Calculated properties

[DFT (PBEsol)] Mg₂Sc₂Ni [#139], ε_biax = +2% in the (001) plane: cell volume per atom = 20.1 Å³ per atom
[DFT (PBEsol)] CsAuS₃ [#15]: cell volume per atom = 27.9 Å³ per atom
[DFT-LDA] NaAgTiF₆ [#149]: cell volume per atom = 13.5 Å³ per atom
[HSE06 hybrid DFT] Cd₃Zn₃SeTe₅ [#156], +2% uniaxial strain parallel to [0001]: cell volume per atom = 31.4 Å³ per atom
[SevenNet-l3i5+D3(BJ) (machine-learned potential)] RbNa₂LaI₆ [#146]: cell volume per atom = 42.4 Å³ per atom
[DFT (PBEsol)] Y₂CN₂O₂ [#194]: cell volume per atom = 13.7 Å³ per atom
[DFT (PBEsol)] Rb₃LuBr₆ [#148]: cell volume per atom = 39.2 Å³ per atom
[HSE06 hybrid DFT] Hf₂MnAu [#123]: cell volume per atom = 17.7 Å³ per atom
[DFT-LDA] MgRh2In [Fm-3m]: cell volume per atom = 15.0 Å³ per atom
[r2SCAN meta-GGA] In₂B₂AsSb₃ [#115]: cell volume per atom = 24.4 Å³ per atom
[r2SCAN meta-GGA] SiSe₂ [#43]: cell volume per atom = 30.4 Å³ per atom; vs observed: SiSe2 (Ibam): volume 28.25 Å³/atom (diffraction)
[r2SCAN meta-GGA] PbSi₅C₄Ge₂ [#156]: cell volume per atom = 14.8 Å³ per atom
[HSE06 hybrid DFT] BaSr₂Mn₂O₈ [#160]: cell volume per atom = 14.5 Å³ per atom
[AM05] SnPbGe₂ [#26]: cell volume per atom = 30.4 Å³ per atom
[DFT-LDA] Bi₃AsSe₆ [#160]: cell volume per atom = 25.7 Å³ per atom
[r2SCAN+rVV10] SnBiO₂Cl [#107]: cell volume per atom = 18.6 Å³ per atom
[DFT-LDA] Zn4Si [I-42m]: cell volume per atom = 16.0 Å³ per atom
[DFT (PBEsol)] BaIrNiCu [#160]: cell volume per atom = 20.4 Å³ per atom
[DFT (PBEsol)] monoclinic Ga₂S₃ [#9], under 8 GPa: cell volume per atom = 18.4 Å³ per atom; vs observed: Ga2S3 (Cc) at ambient pressure: volume 21.34 Å³/atom (294 K, diffraction)
[rVV10] 3R-TaS2 [R3m], +1% biaxial strain in the (0001) plane: cell volume per atom = 20.3 Å³ per atom; vs observed: unstrained TaS2 (Fmm2): volume 35.06 Å³/atom (diffraction)
[r2SCAN0] K2RbYI6 [R3]: cell volume per atom = 49.1 Å³ per atom
[optPBE-vdW] Ca₄ZnAg [#97]: cell volume per atom = 31.1 Å³ per atom
[rVV10] WMo₂Se₂Te₄ [#187]: cell volume per atom = 25.4 Å³ per atom
[PET-OMAD-S (machine-learned potential)] Pt2Mo-type MoNi2 [Immm]: cell volume per atom = 11.9 Å³ per atom
[PET-OMat-S (machine-learned potential)] Ca₂Os₂Ge₂C [#12]: cell volume per atom = 18.5 Å³ per atom
[DFT-LDA] Zr₂S [#194]: cell volume per atom = 19.2 Å³ per atom
[r2SCAN meta-GGA] ScLaCuGa [#216]: cell volume per atom = 22.1 Å³ per atom
[MACE-MPA-0 (machine-learned potential)] NbIrZn [#63]: cell volume per atom = 16.1 Å³ per atom
[MS-B86bl] ZrNiGe [P63mc]: cell volume per atom = 15.8 Å³ per atom
[r2SCAN meta-GGA] Ti₅Pt₃ [#65]: cell volume per atom = 15.8 Å³ per atom
[MACE-MPA-0 (machine-learned potential)] SrIrZn₂ [#8]: cell volume per atom = 22.9 Å³ per atom
[vdW-DF3-opt2] ZnCdHg₂Te₄ [#111]: cell volume per atom = 33.8 Å³ per atom